{"compound": "AlTiZnGa", "space_group": "Pmmm, No. 47", "method": "vdW-DF-cx", "volume [A^3/atom]": 15}
{"compound": "Nb2PtSi2", "space_group": "Immm, No. 71", "method": "r²SCAN", "volume [A^3/atom]": 15}
{"compound": "D019 MoIr3", "system": "biaxial ε∥ = +1.2%, (11-20) plane", "method": "OFR2", "volume [A^3/atom]": 15, "experiment": "unstrained MoIr3 (P63/mmc): volume = 14.29 Å³/atom (diffraction)"}
{"compound": "CsRbAuF6", "space_group": "Cm, No. 8", "system": "biaxial ε∥ = +1%, (010) plane", "method": "PET-MAD-S 1.6 (machine-learned potential)", "volume [A^3/atom]": 18}
{"compound": "Lu2Ti2O7", "space_group": "C2/m", "system": "+1.5% uniaxial strain along [001]", "method": "GGA-PBEsol", "volume [A^3/atom]": 14}
{"compound": "PdPb2", "space_group": "I4/mcm, No. 140", "method": "HSE12s", "volume [A^3/atom]": 23, "experiment": "volume = 22.95 Å³/atom (diffraction)"}
{"compound": "Cu2CdGeS4", "space_group": "I-42m, No. 121", "method": "GGA-PBEsol", "volume [A^3/atom]": 19, "experiment": "Cu2CdGeS4 (Pmn21): volume = 19.85 Å³/atom (diffraction)"}
{"compound": "K3MgCdBiO6", "space_group": "C2, No. 5", "method": "HSE", "volume [A^3/atom]": 14}
{"compound": "LiAg2Ga3O6", "space_group": "C2/m, No. 12", "method": "r²SCAN", "volume [A^3/atom]": 12}
{"compound": "Ba2Rh", "space_group": "P6_3mc, No. 186", "method": "HSE", "volume [A^3/atom]": 44}
{"compound": "Nb2Pd3", "space_group": "Immm, No. 71", "system": "-1.5% [010] uniaxial strain", "method": "GGA-PBEsol", "volume [A^3/atom]": 15}
{"compound": "Ag2HgSnS2Se2", "space_group": "Fmm2, No. 42", "method": "HSE12s", "volume [A^3/atom]": 27}
{"compound": "TiIrCu", "space_group": "Cmcm, No. 63", "method": "GGA-PBEsol", "volume [A^3/atom]": 14}
{"compound": "Cs3RbAu2P2", "space_group": "Pm, No. 6", "system": "biaxial ε∥ = -1.5%, (001) plane", "method": "r²SCAN+SOC", "volume [A^3/atom]": 34}
{"compound": "LaYAl2", "space_group": "Amm2, No. 38", "method": "GGA-PBEsol", "volume [A^3/atom]": 27}
{"compound": "NbV2Mo3", "space_group": "C2/m, No. 12", "method": "r²SCAN", "volume [A^3/atom]": 15}
{"compound": "W5Mo4", "space_group": "I4/mmm, No. 139", "system": "2.5 GPa", "method": "HSE", "volume [A^3/atom]": 16}
{"compound": "LaYTa2O8", "space_group": "P2", "system": "-1.2% biaxial strain in the (001) plane", "method": "SevenNet-0+D3(BJ) (machine-learned potential)", "volume [A^3/atom]": 13}
{"compound": "TiCu2", "space_group": "Cmcm, No. 63", "method": "r²SCAN", "volume [A^3/atom]": 13}
{"compound": "NiAu3", "space_group": "P6_3/mmc, No. 194", "method": "r²SCAN", "volume [A^3/atom]": 16}
{"compound": "Ga3AlAs2Sb2", "space_group": "Pmm2", "method": "r²SCAN+rVV10", "volume [A^3/atom]": 26}
{"compound": "CuAl4", "space_group": "R-3m, No. 166", "method": "r²SCAN", "volume [A^3/atom]": 15}
{"compound": "IrN2", "space_group": "P21/c", "system": "-0.75% uniaxial strain along [100]", "method": "PET-OMat-S (machine-learned potential)", "volume [A^3/atom]": 9}
{"compound": "CaTa2O6", "space_group": "Imm2", "method": "GGA-PBEsol", "volume [A^3/atom]": 13, "experiment": "CaTa2O6 (Pnma): volume = 12.41 Å³/atom (diffraction)"}